Computed values

1. hexagonal MoNi$_{3}$ (#194): r²SCAN density of states within about 0.4 eV of the Fermi level 1.020 states/eV per atom
2. orthorhombic BaSrIr$_{2}$ (#26): GGA-PBEsol formation energy -0.2 eV per atom
3. monoclinic Pd$_{3}$Pt$_{3}$Cu$_{4}$ (#10), 1/1 SL: r2SCAN+D3(BJ)-ATM density of states within about 0.4 eV of the Fermi level 0.780 states/eV per atom
4. AlB2-type ZrB2 (P6/mmm): MS2 density of states within about 0.4 eV of the Fermi level 0.103 states/eV per atom
5. NbVC2 (P4/mmm), 1 + 1 superlattice: SevenNet-l3i5 (machine-learned potential) bulk modulus 315 GPa
6. orthorhombic LuHfMnNi$_{2}$ (#47), 1/1 SL: r²SCAN formation energy -0.4 eV per atom
7. Ag2Sb2TeSe (Pmc21), 1 + 1 superlattice: MS-PBEl (remark: doubtful: it includes the strain energy of another functional's geometry) formation energy -0.1 eV per atom
8. tetragonal CdHgSe$_{2}$ (#115), 1/1 SL: LDA volume 28 Å³ per atom
9. tetragonal TaNbZn$_{4}$Tl$_{2}$ (#123), 1/1 SL: GGA-PBEsol volume 17 Å³ per atom
10. orthorhombic Ta$_{2}$NiRh (#25), 3/3 SL: GGA-PBEsol density of states within about 0.4 eV of the Fermi level 0.958 states/eV per atom
11. monoclinic Nb$_{2}$Mo$_{5}$W$_{5}$ (#13), 2/2 SL: PET-OMat-S (machine-learned potential) volume 16 Å³ per atom
12. rhombohedral In$_{2}$Se (#166): r²SCAN density of states within about 0.4 eV of the Fermi level 0.300 states/eV per atom
13. hexagonal PuRh$_{3}$B$_{2}$ (#191): GGA-PBEsol lattice constant a 5.548 Å, lattice constant c 2.896 Å, density 12.36 g/cm³, mean distance to the nearest neighbour 2.282 Å, mean distance from Rh to its 4 nearest neighbours 2.159 Å
14. FeCo2Ni2Pt (Cm), 2 + 2 superlattice: PET-OMat-S (machine-learned potential) shear modulus (Hill average) 87.29 GPa, Young's modulus (Hill average) 223.2 GPa, Poisson's ratio (Hill average) 0.278, longitudinal speed of sound in a polycrystal 5.002 km/s, transverse speed of sound in a polycrystal 2.773 km/s, elastic Debye temperature 403.3 K
15. orthorhombic Hf$_{2}$Al (#63): GGA-PBEsol density of states within about 0.4 eV of the Fermi level 0.799 states/eV per atom
16. orthorhombic RhPt$_{2}$AlGa (#65), 1/1 SL: PET-OMat-S (machine-learned potential) formation energy -0.7 eV per atom
17. hexagonal BaAuAs (#194): mBJ reflectance at 589 nm 42.34 %, refractive index at 589 nm 4.085, extinction coefficient at 589 nm 1.575, refractive index at 193 nm 1.616, extinction coefficient at 193 nm 1.609
18. orthorhombic Pb$_{4}$Cd$_{2}$Se$_{3}$S$_{3}$ (#47), 1/1 SL: PET-OMAD-S (machine-learned potential) formation energy -0.5 eV per atom
19. rhombohedral ScSbIn$_{2}$O$_{6}$ (#146), 1/1 SL: MACE-MPA-0 (machine-learned potential) shear modulus (Hill average) 32.39 GPa, Young's modulus (Hill average) 89.05 GPa, highest zone-centre vibration of the computed cell 567.7 cm⁻¹, Poisson's ratio (Hill average) 0.375, longitudinal speed of sound in a polycrystal 5.171 km/s, transverse speed of sound in a polycrystal 2.314 km/s
20. hexagonal Ni$_{3}$C (#182): r²SCAN formation energy 0.0 eV per atom; vs measured: Ni3C (R-3c): formation enthalpy 38.49 kJ/mol (298 K)
21. tetragonal HfGaSn$_{2}$ (#139): r²SCAN density 9.449 g/cm³, mean distance to the nearest neighbour 3.039 Å, lattice constant a 4.297 Å, lattice constant c 9.243 Å, mean distance from Hf to its 12 nearest neighbours 3.116 Å
22. monoclinic Cd3 Mg3 S1 Se1 Te4 (Cm), 2/2 superlattice: HSE formation energy -0.9 eV per atom
23. rhombohedral K$_{2}$TaNbO$_{6}$ (#160), 1/1 SL: PET-OMAD-S+D3(BJ) (machine-learned potential) (remark: doubtful) volume 12 Å³ per atom
24. monoclinic LiAgP$_{2}$ (#9): GGA-PBEsol volume 17 Å³ per atom
25. LiAuSe (Cmcm): r²SCAN volume 25 Å³ per atom
26. Zr2TaVN2 (P4mm): r²SCAN density 8.999 g/cm³, mean distance to the nearest neighbour 2.130 Å, lattice constant a 3.287 Å, lattice constant c 7.554 Å, mean distance from Zr to its 5 nearest neighbours 2.309 Å
27. hexagonal ScInTe$_{2}$ (#187), 2/2 SL: GGA-PBEsol computed band gap 0.0 eV
28. trigonal Nb$_{2}$C (#164): HSE density of states within about 0.4 eV of the Fermi level 0.278 states/eV per atom
29. MgCo2In (P4/mmm): MACE-MPA-0 (machine-learned potential) volume 15 Å³ per atom
30. monoclinic Zr$_{8}$TeSe$_{2}$S (#8), 1/1 SL: HSE density of states within about 0.4 eV of the Fermi level 0.398 states/eV per atom
31. trigonal VTe$_{2}$ (#164): SCAN+rVV10 volume 26 Å³ per atom; vs measured: VTe2 (C2/m): volume 24.47 Å³/atom (diffraction)
32. Nb4C3 (R-3m): HSE volume 12 Å³ per atom